Simulation summary

At the r2SCAN level, praseodymium manganese germanide (PrMn2Ge2) (No. 139) shows an atomic volume of 19.3 Å^3/atom.
According to r2SCAN, Nb3TeS (No. 11) has an atomic volume of 20.3 Å^3/atom.
According to r2SCAN, intermetallic Ag6AuZn (No. 38) has an atomic volume of 16.9 Å^3/atom.
According to r2SCAN, intermetallic Y6ScZn2 (No. 12) has an atomic volume of 27.4 Å^3/atom.
According to r2SCAN, BaCa4Au5 (P4/mmm) has an atomic volume of 24.9 Å^3/atom.
At the r2SCAN level, intermetallic La2Pd4InSn (No. 164) shows an atomic volume of 22.1 Å^3/atom.
According to r2SCAN, LiTl3Sb2S6 (No. 12) has an atomic volume of 23.9 Å^3/atom.
According to r2SCAN, intermetallic MgZr4Ru5 (No. 123) has an atomic volume of 16.9 Å^3/atom.
At the r2SCAN level, MnCu8Zn2 (P-1) shows an atomic volume of 12.1 Å^3/atom.
At the r2SCAN+rVV10 level, cadmium palladium chloride (Cd2PdCl8) (No. 12) shows an atomic volume of 25.3 Å^3/atom.
According to r2SCAN+U+rVV10, zinc cobalt chloride (Zn2CoCl6) (No. 15) has an atomic volume of 24.5 Å^3/atom.
At the r2SCAN level, intermetallic MgCu2Al (No. 194) shows an atomic volume of 14.7 Å^3/atom.
According to r2SCAN+rVV10, IrSbXeF12 (Cc) has an atomic volume of 15.4 Å^3/atom.
According to r2SCAN, half-Heusler MnCoSb has an atomic volume of 16.6 Å^3/atom.
At the r2SCAN+U level, strontium silver neptunium chloride (SrAg2NpCl8) (No. 2) shows an atomic volume of 29.4 Å^3/atom.
At the r2SCAN+rVV10 level, C6H24B2CrN2 (No. 15) shows an atomic volume of 7.9 Å^3/atom. Experimentally, it has a volume of 8.41 Å³/atom (diffraction).
At the r2SCAN level, intermetallic ZrPd4In3 (No. 123) shows an atomic volume of 17.7 Å^3/atom.
According to r2SCAN+rVV10, C21H44LiN3Si2 (No. 1) has an atomic volume of 8.4 Å^3/atom.
According to r2SCAN, intermetallic ScNi6Cu6 (No. 71) has an atomic volume of 11.9 Å^3/atom.
At the r2SCAN level, Ca3Mg2Ag (P4/mmm) shows an atomic volume of 29.1 Å^3/atom.
According to r2SCAN, Sr3H5Cl (No. 63) has an atomic volume of 17.0 Å^3/atom.
According to r2SCAN, silver copper palladium oxide (AgCuPdO4) (No. 74) has an atomic volume of 11.8 Å^3/atom.
At the r2SCAN level, intermetallic SrNiZn (No. 12) shows an atomic volume of 21.5 Å^3/atom.
According to r2SCAN, nickel aluminum boride (Ni3Al2B2) (No. 65) has an atomic volume of 9.9 Å^3/atom.